First-principles data

Crystal & Symmetry & Theory & Bulk modulus K [GPa] & expt. \\
\hline
V$_8$BaO$_{16}$ & P-1 & r2SCAN+U & 143 & - \\
Zr$_2$SeS$_2$ & C2/m & DFT (PBEsol) & 80 & - \\
wurtzite-stannite HgCu$_2$GeS$_4$ & Pmn2$_1$ & r2SCAN meta-GGA & 76 & - \\
PtGeS & Pca2$_1$ & r2SCAN+rVV10 & 154 & - \\
Cd$_3$Ni$_2$Dy$_2$ & Cmmm & r2SCAN meta-GGA & 71 & - \\
Al$_2$Cu$_2$SeS$_3$ & C2 & r2SCAN meta-GGA & 84 & - \\
PdMoHf$_2$ & P4/mmm & r2SCAN meta-GGA & 164 & - \\
ordered CdTe$_{0.8}$S$_{0.2}$ & Imm2 & r2SCAN+rVV10 & 45 & - \\
Ni$_2$B & Pnma & r2SCAN meta-GGA & 272 & Ni2B (I4/mcm): bulk modulus = 236.8 GPa (powder, high-pressure X-ray diffraction) \\
Cu$_3$RuLu$_2$Si$_4$ & P-4m2 & r2SCAN meta-GGA & 140 & - \\
Sn$_2$Cu$_2$Ba & C2/m & r2SCAN+rVV10 & 49 & - \\
La$_3$As$_2$Se & Immm & r2SCAN+rVV10 & 74 & - \\
CuY$_2$Se & R-3m & r2SCAN+rVV10 & 74 & - \\
Ti$_8$CN$_2$ & C2/m & r2SCAN meta-GGA & 167 & - \\
NiScBC & P4/nmm & r2SCAN meta-GGA & 187 & - \\
NbHf$_2$Te$_2$ & I4/mmm & r2SCAN+D4 & 53 & - \\
AuCu3-type Pd$_3$Lu & - & r2SCAN meta-GGA & 149 & - \\
SnAgTe$_2$ & P4/mmm & r2SCAN+rVV10 & 57 & - \\
V$_3$O$_8$H & P2$_1$/m & r2SCAN+U & 39 & - \\
Fe$_2$Sr$_3$O$_5$ & Immm & r2SCAN+U & 108 & - \\
ordered GaSe$_{0.75}$S$_{0.25}$ & P6$_3$mc & r2SCAN+rVV10 & 33 & - \\
Sr2CuGaO3S & P4/nmm & r2SCAN+rVV10 & 108 & - \\
ThMo2Si2C & P4/mmm & r2SCAN meta-GGA & 199 & - \\
CsTeF$_5$ & Pnma & r2SCAN+rVV10 & 18 & - \\